First-principles data

compound	space group	system	theory	remark	result	observed
Ga3Al2As5	I-4m2	+3% uniaxial strain along [100], other dimensions held	HSE06	doubtful: the k-mesh, or the interpolation on it, may be too coarse	calculated energy gap 1.5 eV	Al0.40Ga0.60As (alloy, F-43m): band gap 1.92 eV (film, 296 K, band-edge photoluminescence peak energy, composition by AES)
GeSi5	P-3m1	-2% uniaxial strain along [0001]	r2SCAN	-	lowest ω_opt(Γ) (< 0 if imaginary) 56.89 cm-1	-
Sc3Zn2In	P4/mmm	-	PET-OMat-S (machine-learned potential)	without LO-TO splitting	highest Γ-point phonon frequency 206 cm-1	-
O3-NaRhO2	R-3m	-	PBEsol	-	V/N 11 Å³/atom	volume 10.75 Å³/atom (diffraction)
NbS	I4_1md	-	r2SCAN	-	lattice parameter a 3.322 Å; unit-cell parameter c 11.30 Å; density 6.655 g/cm3; average nearest-neighbour interatomic distance 2.513 Å	-
TiAg	I4_1/amd	-	PET-OMat-S (machine-learned potential)	-	heat of formation 0.1 eV atom⁻¹	TiAg (P4/nmm): formation enthalpy -3.199 kJ/mol, or -0.01658 eV/atom (powder, direct synthesis calorimetry)
TiS	P-6m2	at 16 GPa	LAK	-	DOS near EF (about ±0.2 eV) 0.132 states/eV per atom	-
Zn2InSb2	I4/mmm	-	PBEsol	-	lowest ω_opt(Γ) (< 0 if imaginary) 49.79 cm-1	-
Zn2Cd2S2SeTe	Fmm2	-	PBEsol	-	strong-absorption edge at α = 10 × 10⁴ cm⁻¹ 2.496 eV; optical reflectivity at a wavelength of 589 nm 25.33 %; refractive index at 589 nm 2.998; optical constant k at λ = 589 nm 0.274; refractive index at 193 nm 1.898; optical constant k at λ = 193 nm 2.031	-
CdSb2	P-3m1	-	PET-MAD-S 1.6 (machine-learned potential)	-	modulus of rigidity (Hill average) 19.29 GPa; Young's modulus (Voigt–Reuss–Hill average) 50.25 GPa; structural energy difference relative to the I4122 form 82.89 meV/atom; Poisson's ratio (Hill) 0.303; vL (polycrystal) 3.114 km/s; isotropic aggregate VS 1.657 km/s	-
CO2	P4_2/mnm	-	LDA	-	modulus of rigidity (Hill average) 11.73 GPa; Young's modulus (Voigt–Reuss–Hill average) 30.53 GPa; C11 30.12 GPa; C12 19.10 GPa; C13 25.15 GPa	CO2 (solid, Pa-3): Young's modulus 13.12 GPa (80 K)
Ni7Hg	Fm-3m	-	PBEsol	-	density 10.98 g/cm3; average nearest-neighbour interatomic distance 2.538 Å; lattice parameter a 7.179 Å; average distance from the Hg site to its 12 nearest neighbors 2.538 Å	-
Cr5B3	I4/mcm	-1.5% biaxial strain in the (001) plane	optB86b-vdW	-	DOS near EF (about ±0.4 eV) 0.814 states/eV per atom	-
FePdNi6	P4/mmm	-	PET-OMat-S (machine-learned potential)	-	incompressibility 184 GPa	-
C6H12AgN2O8	P-1	at 8 GPa	rev-vdW-DF2	doubtful: the average over energy may be far from the value at the Fermi level itself, and can even change the other way	DOS near EF (about ±0.4 eV) 0.097 states/eV per atom	-
Na3AsS4	Pmn2_1	-	r2SCAN	doubtful	hole eff. mass (directional harmonic avg.) 2.554 m_e	-